Computed values

α-CsPbI3 (Pm-3m) by PBEsol+D3(BJ) => E_form -1.44 eV atom⁻¹; vs measured: CsPbI3 (Pnma): formation enthalpy -538.9 kJ/mol (solution calorimetry in DMSO)